First-principles data

* BaCu2SnGe (I4mm), (001) plane strained biaxially by +2.4%, remaining dimensions unchanged: optB88-vdW theoretical bandgap energy 0.0 eV
* SnAl2O4 (Cmcm): HSE theoretical bandgap energy 2.5 eV
* Mg7Tl (P-6m2): HSE theoretical bandgap energy 0.0 eV
* Al8C2S7O (Cm): DD-RSH-CAM theoretical bandgap energy 3.5 eV
* Mg6Si2NF (Fm-3m), (111) plane strained biaxially by +1.6%, remaining dimensions unchanged: GGA-PBEsol theoretical bandgap energy 0.0 eV
* NiAg2Mn2O6 (R3), at 6 GPa: GW (G₀W₀@HSE06) theoretical bandgap energy 3.5 eV
* Re3Pt12Cu (P4/mmm): rev-vdW-DF2 theoretical bandgap energy 0.0 eV
* PtCo3Ga4 (R3), magnetic moments reversed on every other (0001) plane: HSE theoretical bandgap energy 0.3 eV
* C14H20MnN2S10 (P-1): LDA+U theoretical bandgap energy 1.5 eV
* MgMoN2 (P63/mmc): PBEsol0 theoretical bandgap energy 2.1 eV
* Ba2LuBiO6 (P4/mmm), P4/mmm ordering, 33% unlike pairs: HSE theoretical bandgap energy 0.0 eV
* Ba3ZnAs2O (P4/mmm), at 0.5 GPa: PBE0 theoretical bandgap energy 1.8 eV
* Ba2Cu2NiO2Se2 (I4/mmm): r²SCAN theoretical bandgap energy 0.0 eV
* Cs3SbF6 (R3), constrained to the Rb3SbF6 lattice: RS-DDH theoretical bandgap energy 7.5 eV
* Pd5PbSb (P4/mmm): HSE theoretical bandgap energy 0.0 eV
* AgZn5 (I4/mcm): HSEsol theoretical bandgap energy 0.0 eV
* ordered In0.5Al0.5P (P3m1): HSE06@PBE theoretical bandgap energy 2.0 eV [experimental value: In0.5Al0.5P (alloy, F-43m): smallest direct gap 2.69 eV (film, 5 K)]
* Te (R-3), at 2 GPa: r²SCAN theoretical bandgap energy 0.4 eV [experimental value: Te (hexagonal, P3121) at ambient pressure: band gap 0.33 eV]
* WMo2ReS8, nanosheet: GGA-PBEsol theoretical bandgap energy 0.0 eV
* tetragonal perovskite BaTiO3, under +1.8% shear between [100] and [001]: HSE theoretical bandgap energy 3.6 eV [experimental value: unstrained BaTiO3 (tetragonal, P4mm): band gap 3.2 eV]
* Co6PdGe4 (P3m1): vdW-DF2 theoretical bandgap energy 0.0 eV
* Sr3Bi2Te6 (R-3m): HSE06+D3 theoretical bandgap energy 1.1 eV
* Cd2TeSO8 (P-4m2): HSE theoretical bandgap energy 4.0 eV
* elpasolite Cs2KTbCl6: HSE theoretical bandgap energy 6.4 eV
* ordered Ir2Mg0.5Zn0.5Ti (I4/mmm): MS1 theoretical bandgap energy 0.0 eV
* Fr2NiF6 (Fm-3m): DSH theoretical bandgap energy 8.1 eV
* CdSnO3 (R-3c), (0001)-plane biaxial strain: -1%: HSE theoretical bandgap energy 2.6 eV [experimental value: unstrained CdSnO3 (perovskite): band gap 3.0 eV]
* AgCu7 (P-6m2), at 9 GPa: vdW-DF theoretical bandgap energy 0.0 eV
* ordered Hf0.6Ti0.4SSe (Cm), (010)-plane biaxial strain: -3%: r2SCAN+SOC (remark: doubtful: the gap is so narrow that the bands may be crossed or inverted) theoretical bandgap energy 0.0 eV
* K6OSe2 (P-3m1): DSH theoretical bandgap energy 3.9 eV
* W2TiSe6 (P-6m2): GGA-PBEsol theoretical bandgap energy 0.0 eV
* GdY3Ga4O12 (Pm): GGA-PBEsol theoretical bandgap energy 3.8 eV